Simulation summary

Formula, Space group, Method, Remark, Result, experiment
WC-type tantalum(III) nitride, -, HSE06, -, average volume per atom 11 Å^3/atom, volume 10.78 Å³/atom (diffraction)
VFeRhPt, Pmmm, PBEsol, doubtful, magnetic moment per atom 0.4 μ_B/atom, -
In₂AlP₂Sb, "P-3m1, #164", PBEsol, without LO-TO splitting, highest-frequency Γ mode without LO–TO splitting 275 cm^-1, -
CaBePH, "P3m1, #156", MACE-MPA-0 (machine-learned potential), -, C44 51.04 GPa; VRH Poisson's ratio 0.183; longitudinal wave velocity of the polycrystalline aggregate 7.521 km/s; transverse wave speed cT in a polycrystalline solid 4.684 km/s; elastic Debye temperature θD 644.2 K, -